First-principles data

| Crystal | Space group | System | measured | Theory | Remark | Result |
|---|---|---|---|---|---|---|
| PbTe | P63/mmc | - | PbTe (Fm-3m): volume 33.61 Å³/atom (298 K, diffraction) | PBEsol | - | volume 34 Å^3/atom |
| At2Cl2Cs2Pb | I4/mmm | at 1.5 GPa | - | HISS | - | calculated smallest direct gap 3.091 eV |
| AsCuGa2Se2 | I-4m2 | - | - | SCAN+rVV10 | doubtful: the gap is so narrow that the bands may be crossed or inverted | calculated smallest direct gap 0.045 eV |
| AuPdPtSn2 | P3m1 | - | - | PBEsol | - | softest optical mode frequency at q = 0 (negative if unstable) 46.49 cm^-1 |
| MgGaN | P4/nmm | - | - | r2SCAN | - | unit-cell parameter a 3.175 Å; lattice parameter c 7.446 Å; density 4.780 g/cm³; average distance from each atom to its closest neighbor 1.949 Å; average nearest-neighbor distance for nitrogen atoms 1.855 Å |
| AgAlMg2Se4 | I-42m | - | - | PBEsol | - | E_form -0.9 eV atom⁻¹ |
| MnPbPd2 | Fm-3m | - | - | HSE06 | - | net spin moment 1.2 μB/atom |
| M-type LuO4Ta | - | -2.4% biaxial strain in the (001) plane | unstrained LuO4Ta (P2/c): volume 11.92 Å³/atom (diffraction) | PET-MAD-S 1.6 (machine-learned potential) | - | volume 11 Å^3/atom |
| BaCd2MgPd2 | P-3m1 | on the lattice of BaMgPd2Zn2 | - | PBEsol | without LO-TO splitting | top zone-centre optical mode 256 cm^-1 |
| Sc2S | I4/mmm | - | - | PBEsol | - | volume 17 Å^3/atom |
| CsKSe | F-43m | - | - | HSE06 | - | density 3.098 g/cm³; average distance from each atom to its closest neighbor 3.522 Å; unit-cell parameter a 8.134 Å; ⟨d⟩ from the Se site to its 8 NNs 3.522 Å |
| hexagonal Si2V | - | +2.4% uniaxial strain along [11-20] | unstrained Si2V (P6422): volume 12.82 Å³/atom (diffraction) | CHGNet 0.3.0 (machine-learned potential) | - | volume 13 Å^3/atom |
| Pb2Y | Cmcm | +0.75% biaxial strain in the (100) plane | - | r2SCAN | - | DOS within ~0.2 eV of E_F 0.437 states/eV per atom |
| LiK2BiCl6 | R3 | - | - | SevenNet-0+D3(BJ) (machine-learned potential) | doubtful | E_form -1.8 eV atom⁻¹ |
| Al3N2P | P3m1 | - | - | PBEsol | without LO-TO splitting | top zone-centre optical mode 746 cm^-1 |
| Ge2LaMnPd | I-4m2 | +1% biaxial strain in the (110) plane | - | r2SCAN | - | volume 20 Å^3/atom |